Simulation summary

Compound & Symmetry & Case & Functional & Remark & Result & experiment \\
\hline
perovskite potassium tantalate & - & +2.4% shear strain between [001] and [110] & hybrid DFT (HSE06) & - & calculated smallest direct gap 4.133 eV; strain energy E$_{s}$ 2.494 meV atom⁻¹; τ 2.629 GPa & unstrained KTaO3 (Pm-3m): smallest direct gap 4.15 eV (295 K, spectroscopic ellipsometry) \\
Zr$_{2}$N$_{2}$Te & P6$_{3}$/mmc, #194 & - & SevenNet-0 (machine-learned potential) & - & C44 44.74 GPa; ν$_{H}$ 0.364; aggregate compressional wave velocity V$_{P}$ 5.147 km/s; polycrystalline transverse sound velocity 2.381 km/s; elastic Debye temperature θ$_{D}$ 310.9 K & - \\
VNi & P2/m & - & DFT (r2SCAN) & - & heat of formation -0.17 eV/atom & - \\
GaZn$_{2}$AgSe$_{4}$ & I$\bar{4}$2m, #121 & -2.4% uniaxial strain along [110] & optB86b-vdW+U & - & calculated smallest direct gap 0.804 eV & - \\
stannite SnCoAg$_{2}$S$_{4}$ & - & - & DFT (r2SCAN) & not the ground state; without LO-TO splitting & highest optical phonon frequency at Γ 324 cm^-1 & - \\
Ru$_{2}$SrO$_{6}$ & P$\bar{3}$1m, #162 & - & DFT (r2SCAN) & without LO-TO splitting & highest optical phonon frequency at Γ 668 cm^-1 & highest zone-centre phonon 632.5 cm⁻¹ (layered hexagonal, Ru honeycomb, powder, 300 K, polarized Raman) \\
NaPbSb & P63mc & - & DFT (PBEsol) & without LO-TO splitting & highest optical phonon frequency at Γ 150 cm^-1 & - \\
Be$_{2}$Ge$_{2}$PBiAs$_{2}$ & C2, #5 & - & SCAN+rVV10 & doubtful: the gap is so narrow that the bands may be inverted & m$_{e}$* 0.36 m_e & - \\
Pd$_{3}$Co & P4/mmm, #123 & - & DFT (r2SCAN) & doubtful & mean magnitude of the group velocity on the Fermi surface 3.935 10⁵ m/s & - \\
SnPb$_{2}$STe$_{2}$ & P3m1, #156 & +1.6% biaxial strain in the (0001) plane, other dimensions held & DFT-LDA & - & strain energy E$_{s}$ 5.049 meV atom⁻¹; mean in-plane stress σ$_{∥}$ (positive = tensile) 1.784 GPa & - \\
Al$_{6}$PdCa & P4/mmm, #123 & - & DFT (PBEsol) & - & lowest zone-center optical phonon frequency (negative if imaginary) 101.2 cm^-1 & - \\
CoSiSO$_{2}$ & Pmc2$_{1}$, #26 & at 4 GPa & hybrid DFT (HSE06) & - & calculated VBM–CBM gap 2.80 eV & - \\
Li$_{2}$Na$_{2}$Cs$_{4}$Te$_{3}$Se & Fmm2, #42 & - & DFT (PBEsol) & - & ε(0) 10.5 & - \\
ZrNbWPd & Immm & -2% uniaxial strain along [010] & r²SCAN+D3(BJ)-ATM & - & V/N 17.1 Å^3/atom & - \\
Ga$_{2}$SiO$_{5}$ & Pnnm, #58 & - & DFT (PBEsol) & - & ε(0) 9.1 & - \\
AlRuZr$_{4}$C$_{2}$ & P$\bar{6}$m2, #187 & - & DFT-LDA & - & V/N 15.8 Å^3/atom & - \\
AgZnPd$_{4}$Ca$_{4}$ & C2/m, #12 & - & PET-OMat-S (machine-learned potential) & without LO-TO splitting & highest optical phonon frequency at Γ 210 cm^-1 & - \\
cadmoselite (cadmium selenide) & - & - & DFT (PBEsol) & without LO-TO splitting & highest optical phonon frequency at Γ 185 cm^-1 & - \\
Sn$_{2}$BaS$_{3}$ & I4/mmm, #139 & - & PET-OMAD-S (machine-learned potential) & - & V/N 26.8 Å^3/atom & Sn2BaS3 (P21/m): volume 26.70 Å³/atom (diffraction) \\
Ga$_{3}$La$_{2}$Ca & P4/mmm, #123 & - & hybrid DFT (HSE06) & without LO-TO splitting & highest optical phonon frequency at Γ 179 cm^-1 & - \\
SnCd$_{4}$SiO$_{8}$ & P2/m, #10 & - & LAK & doubtful & hole effective mass (harmonic mean over directions) 4.979 m_e & - \\
Zn$_{2}$TeSe & P$\bar{4}$m2, #115 & - & hybrid DFT (HSE06) & doubtful: it includes the strain energy of another functional's geometry & excess enthalpy over a mechanical mixture of F$\bar{4}$3m ZnTe and F$\bar{4}$3m ZnSe 23.84 meV atom⁻¹ & - \\
AlBNP & Pmm2, #25 & - & PET-MAD-S 1.6 (machine-learned potential) & doubtful: it relaxed to a cell whose proportions differ from the given one's by over 8% & V/N 11.3 Å^3/atom & - \\
Al$_{4}$InP$_{4}$As & R3m, #160 & +2% uniaxial strain along [1-100], other dimensions held & hybrid DFT (HSE06) & - & calculated VBM–CBM gap 1.90 eV & - \\